DFT results

| Compound | Symmetry | Case | experiment | Functional | Remark | Result |
|---|---|---|---|---|---|---|
| vanadium(IV) fluoride | Pmna | - | - | r²SCAN+U+rVV10 | - | energy barrier for interlayer sliding 3.06 meV/Å² |
| Sc6O5F8 | Cm | - | - | r²SCAN+rVV10 | - | magnetic moment 0.00 μB/atom |
| YZr8Al2Pb4N4 | Pm | - | - | DFT (PBEsol) | - | magnetic moment 0.00 μB/atom |
| Cd3ZnO4 | R32 | - | Cd3ZnO4 (alloy, Fm-3m): optical gap = 2.8 eV | HSE06 hybrid DFT | - | calculated lowest direct bandgap 1.71 eV |
| K2O2 | Cmce | - | volume = 19.10 Å³/atom (diffraction) | r2SCAN meta-GGA | - | volume 18.8 Å^3/atom |
| Ta2Ir2GaAs | I-42d | - | - | r2SCAN meta-GGA | - | ρ 13.76 g/cc; energy relative to the most stable decomposition products -33 meV atom⁻¹; E_coh 6.66 eV atom⁻¹ |
| MgCd2Te3 | P4_2/mnm | - | - | r²SCAN+rVV10 | - | magnetic moment 0.00 μB/atom |
| MgCdAs4 | P2_1/c | (110) surface | - | r2SCAN meta-GGA | - | surface energy σ 0.39 J m-2 |
| Rh2GeSi | Pmc21 | (110) surface, slab: large | - | r2SCAN meta-GGA | - | r2SCAN-calculated adsorption energy E_ads for H2O -0.57 eV; r2SCAN-calculated adsorption energy E_ads for NH3 -1.03 eV; r²SCAN relative adsorption energy ΔΔE_ads(H2O − NH3) 0.46 eV |
| CrB-type molybdenum monoboride | - | - | MoB (phase not stated): formation enthalpy = -21 kcal/mol (298 K) | r2SCAN meta-GGA | - | formation enthalpy -0.51 eV atom⁻¹ |
| Ta8CuAu3 | P4/mmm | (111) surface | - | r2SCAN meta-GGA | - | surface energy σ 2.20 J m-2 |
| EuMn3InAl7Te16 | P1 | - | - | HSE06 hybrid DFT | the magnetic order is undecided | magnetic moment 0.43 μB/atom |
| CaZr(AsO4)(PO4) | I-4m2 | - | - | a hybrid's calculation of manganese's light (HSE06 ΔSCF on r²SCAN+U's structure, scaled to measurement) | - | luminescence energy of divalent manganese 2.54 eV |
| tungstia | P6_3 | (10-10) surface | - | r2SCAN meta-GGA | - | surface energy σ 0.61 J m-2 |
| La3Bi2Ga3O12 | Ia-3d | - | - | r²SCANh | - | calculated lowest direct bandgap 3.03 eV; ρ 7.06 g/cc; energy relative to the most stable decomposition products 54 meV atom⁻¹ |
| GdAu15Se16 | P2/m | (100) surface | - | r²SCAN+rVV10 | - | surface energy σ 0.24 J m-2 |
| Zr3Mo2Si3C | P6_3/mcm | (11-20) surface | - | r2SCAN meta-GGA | - | surface energy σ 2.18 J m-2 |
| cerium orthoniobate | I4_1/amd | - | - | r2SCAN meta-GGA | - | rigidity modulus 38 GPa; Young's modulus (Y) 102 GPa |
| BaMg3Ga2Ge2O10Cl2 | C2 | - | - | r2SCAN meta-GGA | - | rigidity modulus 25 GPa; Young's modulus (Y) 67 GPa |
| I-copper tungsten sulfide | I-42m | neutral missing copper atom, Cu-rich | - | r2SCAN meta-GGA | - | defect formation energy 1.57 eV |
| ZrSiSe | I4/mmm | - | - | r2SCAN meta-GGA | - | rigidity modulus 44 GPa; Young's modulus (Y) 101 GPa |
| rubidium metatitanate | Cmce | - | - | r2SCAN meta-GGA | - | r2SCAN-calculated ε_inf 2.85 |
| hafnium silicon telluride | P-3m1 | - | HfSiTe (P4/nmm): density = 8.47 g/cm³ (calculated from lattice parameters) | r²SCAN+D4 | - | ρ 7.97 g/cc; energy relative to the most stable decomposition products 155 meV atom⁻¹; DOS(E_F) 0.24 per eV per atom |
| La5LuSi12N22 | P4nc | - | - | an estimate of Ce³⁺'s light (PBEsol ΔSCF and a learned potential's force constants) | - | predicted Stokes shift ΔS of the Ce³⁺ activator 0.34 eV; estimated bandwidth of each component of the Ce³⁺ emission doublet at 300 K 250 meV |